First-principles data

1. CuNi3 (space group I4/mmm, tetragonal): revPBE near-Fermi-level density of states (DOS, window half-width ≈ 0.2 eV) 1.180 states/eV per atom, ⟨v_F⟩ 2.209 10⁵ m/s, spin polarization near the Fermi level -68.59 %, largest atomic spin magnetic moment 0.552 μ_B
2. Bi2Ni (space group P31m, trigonal), in the PtBi2 lattice: WC (remark: doubtful) near-Fermi-level density of states (DOS, window half-width ≈ 0.2 eV) 0.544 states/eV per atom
3. CN2Ti2Zr (space group P3m1, trigonal), under uniaxial strain of +2% in the [1-100] direction: DFT-PBEsol near-Fermi-level density of states (DOS, window half-width ≈ 0.2 eV) 0.373 states/eV per atom, strain-induced change in total energy 5.422 meV/atom, σ_uniaxial (tensile > 0) 8.314 GPa
4. BiC2Nb (space group P3m1, trigonal): DFT (LDA) near-Fermi-level density of states (DOS, window half-width ≈ 0.2 eV) 0.428 states/eV per atom
5. MoN2V (space group P-3m1, trigonal): revPBE near-Fermi-level density of states (DOS, window half-width ≈ 0.2 eV) 0.500 states/eV per atom, ⟨v_F⟩ 4.688 10⁵ m/s
6. rock-salt LaP (space group Fm-3m): revPBE (remark: doubtful) near-Fermi-level density of states (DOS, window half-width ≈ 0.2 eV) 0.073 states/eV per atom
7. Co (space group Fm-3m): PW91 near-Fermi-level density of states (DOS, window half-width ≈ 0.2 eV) 1.160 states/eV per atom, ⟨v_F⟩ 3.787 10⁵ m/s, spin polarization near the Fermi level -73.91 %, VRH shear modulus G 100.2 GPa, Hill-averaged Young's modulus 262.6 GPa, C11 302.0 GPa; vs experiment: Young's modulus 199.7 GPa (β (fcc), 298 K), C11 225 GPa (298 K); Co (P63/mmc): shear modulus 80 GPa (298 K)
8. B2NSb (space group Cmm2, orthorhombic): DFT (LDA) near-Fermi-level density of states (DOS, window half-width ≈ 0.2 eV) 0.243 states/eV per atom, ⟨v_F⟩ 5.934 10⁵ m/s
9. B2FeZr2 (space group P4/mbm, tetragonal): DFT-PBE near-Fermi-level density of states (DOS, window half-width ≈ 0.2 eV) 0.363 states/eV per atom, spin polarization near the Fermi level 1.25 %, largest atomic spin magnetic moment 0.489 μ_B
10. IrCo3 (space group Pm-3m), on the lattice of TiCo3: DFT-PBEsol (remark: doubtful) near-Fermi-level density of states (DOS, window half-width ≈ 0.2 eV) 1.516 states/eV per atom, spin polarization near the Fermi level -6.47 %
11. B2 MnPd (space group Pm-3m, cubic): DFT (LDA) (remark: not the ground state) near-Fermi-level density of states (DOS, window half-width ≈ 0.2 eV) 0.685 states/eV per atom, ⟨v_F⟩ 4.993 10⁵ m/s, spin polarization near the Fermi level -47.69 %, largest atomic spin magnetic moment 3.727 μ_B; vs experiment: MnPd (CuAuI type, P4/mmm): ordered moment 4.4 μB (for Mn, 298 K, neutron diffraction)
12. CdHf2P2 (space group P4mm, tetragonal), at 10 GPa: revPBE near-Fermi-level density of states (DOS, window half-width ≈ 0.2 eV) 0.502 states/eV per atom